DFT results

Formula, Space group, System, Theory, Remark, Result, experiment
Zr5AgIn4, P4/mmm, "Hg substituting for In (site 1 of 2), 1 in 16", r2SCAN+SOC, -, electronic DOS in a window of about ±0.4 eV centered on the Fermi energy 0.640 states/eV per atom, -
BaIrPtO6, No. 149, -, SevenNet-0 (machine-learned potential), -, second-order elastic constant C44 27.70 GPa; Poisson's ratio (Hill) 0.377; isotropic aggregate V_P 3.988 km/s; transverse elastic wave velocity in the polycrystal 1.770 km/s; Debye characteristic temperature from elastic data 237.6 K, -
TiNb2C2, C2/c, "(110) surface, 17.8 Å film", DFT (PBEsol), -, work function 3.7 eV, -
KTeOF3, No. 4, "point defect Sb_Te, 1/4 substitution", DFT (PBEsol), -, total spin magnetic moment of the cell 1 Bohr magnetons; largest local spin magnetic moment μ_spin 0.159 Bohr magnetons, -
TiWMo2Si8, No. 123, "point defect V_W^{×}, periodic cell with 48 atoms", r2SCAN meta-GGA, -, electronic DOS in a window of about ±0.4 eV centered on the Fermi energy 0.249 states/eV per atom, -
Hf6N5(110) surface, No. 12, t_film = 9.1 Å, HSE06 hybrid DFT, doubtful: it includes the strain energy of another functional's geometry, E_surf 2.4 J/m2, -
BeZnTe2(010) surface, No. 33, t_film = 16.5 Å, HSE12, -, calculated band gap 3.0 eV, -
CaLaZnIn(110) surface, No. 216, t_film = 5.3 Å, DFT-LDA, -, calculated band gap 0.0 eV, -
In2S3 (indium sulfide), No. 8, -, HSE06+D3, -, calculated band gap 2.1 eV, "In2S3 (β, I41/amd): band gap 2.1 eV (indirect)"
Mg2SiO4 (magnesium orthosilicate), No. 227, "point defect Zn_Mg, 1/16 substitution", DD-RSH-CAM, -, calculated width of the largest electronic gap close to E_F 8.958 eV; calculated HOMO-LUMO energy gap ΔE_HL 8.958 eV, undoped Mg2SiO4 (Pnma): optical gap 8.4 eV (optical absorption and reflectivity)
CaY4Rh5(110) surface, No. 123, t_film = 9.6 Å, DFT (PBEsol), -, work function 3.6 eV, -
RbAgF2, No. 166, -, PBEsol+D3, -, electron band mass 0.95 mₑ, -
SrRu2O6(10-11) surface, No. 162, t_film = 6.8 Å, DFT (PBEsol), doubtful: the gap is so narrow that the bands may be crossed or inverted, calculated band gap 0.1 eV, "bulk SrRu2O6 (P-31m): band gap 0.4 eV (single crystal, 10 K, Ru L3 RIXS)"
Rh8Ni(110) surface, No. 139, t_film = 22.5 Å, DFT (PBEsol), -, work function 5.2 eV, -
Ca4NBiSe, No. 63, "point defect V_Ca^{×} (site 3 of 3), periodic cell with 28 atoms", r2SCAN meta-GGA, -, average outward movement of the atoms coordinating the defect site 0.087 Å; largest displacement magnitude among host-lattice atoms 0.366 Å, -
KSrRhH6, No. 216, "point defect V_Rh^{×}, vs. pure elements, 36 atoms/cell", PET-OMat-S+D3(BJ) (machine-learned potential), doubtful, defect formation enthalpy ΔH_f 3.9 eV, -
ErPdCu4, No. 216, "point defect Zn_Pd, 1/4 substitution", HSE06 hybrid DFT, "doubtful: the cells may be in different spin or electronic states, so their differences needn't come from the stated change", electronic DOS in a window of about ±0.4 eV centered on the Fermi energy 0.372 states/eV per atom; spin polarisation near the Fermi level 0.74 %; total spin magnetic moment of the cell 12.5 Bohr magnetons; largest local spin magnetic moment μ_spin 3.040 Bohr magnetons, -
Sc5Cu4Al, No. 123, -, r2SCAN meta-GGA, -, electronic DOS in a window of about ±0.2 eV centered on the Fermi energy 0.634 states/eV per atom, -
Ca4Pt3, No. 166, -, MACE-MPA-0 (machine-learned potential), -, atomic volume 24 Å³/atom, -
BaAu2Al3(110) surface, No. 12, t_film = 8.4 Å, MS0, -, electronic DOS in a window of about ±0.2 eV centered on the Fermi energy 0.468 states/eV per atom, -
HfZrTa2Si2, -, "(100) film, about 8 Å thick", DFT-LDA, -, work function 4.4 eV, -
NiVO4, No. 15, -, PET-OMat-S (machine-learned potential), -, frequency of the lowest Γ-point optical mode (negative values denote imaginary frequencies) 122.1 1/cm, -
Y3Ni6Al2, No. 229, "point defect Zn_Al, 1/8 substitution", GAM, -, substitutional energy 0.6 eV, -
NaTi2Cl6, No. 162, "point defect Na_Ti^{×}, periodic cell with 27 atoms", r2SCAN meta-GGA, -, average outward movement of the atoms coordinating the defect site 0.199 Å; largest displacement magnitude among host-lattice atoms 0.251 Å, -
K2NaLiTe2, P-4m2, "neutral Te vacancy, 24-atom cell", GW (G0W0 from PBE), -, calculated width of the largest electronic gap close to E_F 1.425 eV; calculated HOMO-LUMO energy gap ΔE_HL 1.377 eV, -
Cs2CoSe2F, P-3m1, -, r2SCAN meta-GGA, -, atomic volume 24 Å³/atom, -
HfZr3Nb(010) surface, No. 2, t_film = 21.0 Å, v2-sregTM, -, work function 3.8 eV, -
Pd5PtB4, No. 5, -, BLYP, doubtful: it includes the strain energy of another functional's geometry, mixing energy relative to Pt3B2 and Pd3B2 in the R-3c structure -20.71 meV per atom, -
Co3Pt(100) surface, No. 139, t_film = 3.6 Å, r2SCAN meta-GGA, -, electronic DOS in a window of about ±0.2 eV centered on the Fermi energy 0.644 states/eV per atom; spin polarisation near the Fermi level -64.06 %; largest local spin magnetic moment μ_spin 2.074 Bohr magnetons, -
palmierite-type barium orthovanadate, -, "point defect Zr_Ba (6-fold site), Zr doping level: 16.7%", r2SCAN+D3(BJ)-ATM, -, total spin magnetic moment of the cell 2 Bohr magnetons, -
Ag2In2GeO6, No. 12, -, SevenNet-0 (machine-learned potential), -, Hill shear modulus 24.69 GPa; E_VRH 67.71 GPa; Poisson's ratio (Hill) 0.371; isotropic aggregate V_P 4.484 km/s; transverse elastic wave velocity in the polycrystal 2.030 km/s; Debye characteristic temperature from elastic data 273.5 K, -
TiCuAl6, No. 65, "point defect C_i^{×}, periodic cell with 32 atoms", HSE06 hybrid DFT, -, electronic DOS in a window of about ±0.4 eV centered on the Fermi energy 0.297 states/eV per atom, -